First-principles data

* trigonal CGe2HfSi2 (P3m1): GGA-PBEsol lattice parameter along the a axis 3.128 angstrom, lattice constant c 11.43 angstrom, crystallographic density Dx 6.722 g cm⁻³, mean nearest-neighbour distance 2.207 angstrom
* AuAsSn2O6 (Pmm2): GGA-PBE calculated electronic band gap 0.27 eV
* monoclinic Cs3I4La3Si2 (Cc): r²SCAN formation energy per atom -1.13 eV atom⁻¹
* ellisite (AsS3Tl3): PET-OMat-S (machine-learned potential) average volume per atom 29.3 Å3/atom; vs measured: volume 26.41 Å³/atom (diffraction)
* monoclinic GeHfO12Si4 (C2): GGA-PBEsol crystallographic density Dx 3.621 g cm⁻³, mean nearest-neighbour distance 1.649 angstrom, lattice parameter along the a axis 9.197 angstrom, unit-cell parameter b 4.908 angstrom, lattice constant c 11.28 angstrom, lattice parameter β (conventional cell) 90.47 degrees
* Mn2SbPSe6, sheet: GGA-PBE largest local magnetic moment (spin contribution) 3.708 Bohr magnetons
* B1 hafnium(III) nitride: optB88-vdW (remark: without LO-TO splitting) highest Γ-point phonon frequency 482 1/cm
* Pb2ZnSe3 (I4/mmm): GGA-PBE crystallographic density Dx 7.243 g cm⁻³, mean nearest-neighbour distance 2.664 angstrom, lattice parameter along the a axis 4.327 angstrom, lattice constant c 17.55 angstrom, average distance from the Se site to its first coordination shell 2.862 angstrom
* rhombohedral Ir3O8Ru (R-3): MACE-MPA-0 (machine-learned potential) B0 264 GPa
* hexagonal silicon(IV) sulfide (SiS2) (P6222): GGA-PBEsol lattice parameter along the a axis 6.262 angstrom, lattice constant c 6.900 angstrom, crystallographic density Dx 1.960 g cm⁻³, mean nearest-neighbour distance 2.143 angstrom; vs measured: SiS2 (orthorhombic, Ibam): density 2.02 g/cm³
* MnNi2O3 (P-3m1): GGA-PBE crystallographic density Dx 6.246 g cm⁻³, mean nearest-neighbour distance 2.119 angstrom, lattice parameter along the a axis 3.058 angstrom, lattice constant c 7.231 angstrom, average distance from the Mn site to its 6 nearest neighbors 2.126 angstrom
* tetragonal F2HY (P4/mmm): SevenNet-l3i5 (machine-learned potential) elastic tensor component C44 3.98 GPa, Poisson's ratio νH in the Hill approximation 0.357
* monoclinic ordered Ga0.5Al1.5O3 (Cm), +3.6% shear deformation between [100] and [010]: PET-MAD-S 1.6 (machine-learned potential) strain energy 4.767 meV atom⁻¹, shearing stress (τ) 4.419 GPa
* tetragonal AgCr2InO8 (I-4), under biaxial strain of -0.8% in the (001) plane: PET-OMAD-S (machine-learned potential) strain energy 0.683 meV atom⁻¹, direction-averaged in-plane stress σip (positive for tension) -1.223 GPa
* hexagonal MoReS4 (P-6m2): LDA (remark: doubtful: it includes the strain energy of another functional's geometry) formation energy per atom -0.76 eV atom⁻¹
* rock-salt SnTe (Fm-3m): LDA (remark: without LO-TO splitting) highest Γ-point phonon frequency 39 1/cm; vs measured: zone-centre TO phonon 3.2 meV, or 25.8 cm⁻¹ (rock salt, 4 K)
* ScInGa2O6 (R3), -1.2% uniaxial strain along [1-100]: GGA-PBEsol conduction-band effective mass 0.30 m₀
* trigonal ordered HgS0.5Se0.5 (P3m1): HSE calculated electronic band gap 0.00 eV
* rhombohedral Al2LaSe6Y (R32): GGA-PBEsol average volume per atom 22.8 Å3/atom
* rutile hafnium(IV) oxide, ε_[100] = -2%, uniaxial: GGA-PBEsol calculated electronic band gap 3.92 eV; vs measured: unstrained HfO2 (monoclinic, P21/c): band gap 5.7 eV
* tetragonal Ba2O6SnTi (P4/mmm), under biaxial strain of +0.5% in the (001) plane: GGA-PBE out-of-plane strain ε⊥ for the (001) orientation -0.334 %
* monoclinic Al3InMg3O12Sc2 (Cm): B3LYP calculated electronic band gap 5.83 eV
* orthorhombic CMg3O (Cmme): GGA-PBE calculated electronic band gap 0.00 eV
* tetragonal NiRu5Ti4 (P4/mmm), under biaxial strain of -1% in the (110) plane: PET-OMat-S (machine-learned potential) average volume per atom 14.0 Å3/atom